First-principles data

According to r²SCAN+D3, 2-manganese tetraphosphide has a spin moment of Mn of 0.00 μB.
According to vdW-DF3-opt2, LaB4 (space group P4/mbm) has an energy of formation of -0.59 eV/atom.
Experiment gives ScFe2 (P63/mmc) a net moment of 0.967 μB/atom (at 4.2 K, by magnetometry). According to rVV10, C14 ScFe₂ has a net moment of 0.84 μB/atom.
At the r²SCAN+rVV10 level, cubic strontium titanate (remark: the highest polar mode's) shows a TO phonon at Γ of 545 cm⁻¹.